First-principles data

BaGe3 [P63/mmc], (11-22) surface; r2SCAN; work function 3.55 eV
monoclinic Fe5O6 [P21/c, #14], element: Fe; PBEsol+U+V (U and V by linear response); largest moment of an atom by PBEsol+U+V 3.86 μB
rhombohedral CuZnS2 [R3m, #160]; r2SCAN, from the optical spectrum; plasma energy of the free electrons 2.21 eV
rock-salt magnesium selenide; Boltzmann equation in r2SCAN; share of the lattice thermal conductivity that is tunnelling between modes at 300 K by the Boltzmann equation in r2SCAN 1.02 %; ratio of the best direction's lattice thermal conductivity to the worst's at 300 K by the Boltzmann equation in r2SCAN 1.00; lattice thermal conductivity in its worst direction at 300 K by the Boltzmann equation in r2SCAN 10.68 W/(m K); mean width of the phonons, as a share of their frequency, at 300 K by the Boltzmann equation in r2SCAN 3.22 %; mean lattice thermal conductivity in r2SCAN at 300 K 10.68 W/(m K)
rhombohedral AgCdTiNbO6(01-15) [R3, #146]; r2SCAN (remark: may be polar); surface energy 1.38 J/m2
monoclinic hexavanadium tridecaoxide [C2/m, #12], gap: HSE06, wavelength: 365, period: 100, width: 30, height: 150; Meep, on r2SCAN+U; wire-grid extinction ratio at 365 nm 9.3 dB; wire-grid transmittance at 365 nm 80 %
rhombohedral Cu2Ta4O11 [R-3c, #167]; r2SCAN+U; volume 12.0 Å³/atom
InO [I4/mmm]; r2SCANh (remark: without LO-TO splitting); top optical phonon 539 cm-1
MgCr2O4 [Fd-3m]; r2SCAN; bulk modulus 188 GPa; vs lab value: bulk modulus = 189.6 GPa (with its pressure derivative fixed at 4, by X-ray diffraction, on a single crystal)
rhombohedral dititanium carbide [R-3m, #166]; Meep, on r2SCAN; wire-grid extinction ratio at 365 nm 28.5 dB; wire-grid transmittance at 365 nm 65 %
orthorhombic Au2InGaTe4 [I222, #23], temperature: 600, bands: hse06, carriers: electrons, doping: 19; r2SCAN's bands fitted to HSE06's (with spin-orbit coupling); band gap of the bands used, in HSE06 with spin-orbit coupling 1.15 eV
monoclinic indium sulfide bromide [P21/c, #14]; HSE06+D3 (remark: relaxed again to an a axis 15% shorter than its try's, with a line 88% as strong at 312 cm⁻¹); frequency of the strongest infrared line in HSE06 254 cm⁻¹
cubic scandium oxide [Ia-3, #206]; r2SCANh; calculated band gap 5.40 eV; vs lab value: band gap = 5.7 eV
orthorhombic Au2Zn3(021) [Cmcm, #63]; r2SCAN+rVV10; surface energy 1.16 J/m2
trigonal Mg4Ti2O3N3 [P-3m1, #164]; r2SCAN; width of the hyperbolic range of photon energy 0.69 eV; chroma C* 8; lightness L* 49; redness a* 3; yellowness b* 8; least plasma energy over polarisations 0.02 eV
triclinic Ca2PbTi2Ta2O12 [P1, #1]; r2SCAN; bulk modulus 145 GPa
Al7O3(PO4)5 [P1]; r2SCAN; volume 13.5 Å³/atom
TiNb3O6 [P6322], (0001) surface; r2SCAN; surface energy 1.31 J/m2
CdGaAlSiAs4 [P2221]; r2SCANh; calculated least direct gap 1.23 eV; calculated band gap with spin-orbit coupling 1.14 eV; density 4.79 g/cm³; energy above competing phases 39 meV/atom
rhombohedral Y2ZnGaGeAsO2 [R3m, #160]; HSE06 with spin-orbit coupling where it matters, over all directions; mean electron mass 0.41 m_e
orthorhombic Sr2Al3 [Fdd2, #43]; r2SCAN; bulk modulus 39 GPa
monoclinic alumina [C2/m, #12], temperature: 300; Boltzmann equation in PET-MAD, on a structure that the potential relaxed and DFT didn't; mean lattice thermal conductivity at 300 K by the Boltzmann equation in a learned potential 36.22 W/(m K); lattice thermal conductivity in its best direction at 300 K by the Boltzmann equation in a learned potential 45.61 W/(m K); lattice thermal conductivity in its worst direction at 300 K by the Boltzmann equation in a learned potential 25.69 W/(m K); ratio of the best direction's lattice thermal conductivity to the worst's at 300 K by the Boltzmann equation in a learned potential 1.78; mean lattice thermal conductivity with one isotope of each element at 300 K by the Boltzmann equation in a learned potential 36.29 W/(m K); mean width of the phonons, as a share of their frequency, at 300 K by the Boltzmann equation in a learned potential 0.73 %; vs lab value: Al2O3 (sapphire (α), R-3c): thermal conductivity = 30 W/(m K) (300 K)
MgBeAl3B7 [P-6m2]; r2SCAN; energy of formation -0.01 eV/atom
orthorhombic Zr2BN [Cmcm, #63], spin-orbit: if heavy; phonons alone in r2SCAN, at 300 K; phonon-limited resistivity at 300 K in r2SCAN, with any correction for spin-orbit coupling 31.73 μΩ cm; mean free path of electrons at 300 K in r2SCAN, with any correction for spin-orbit coupling 7.0 nm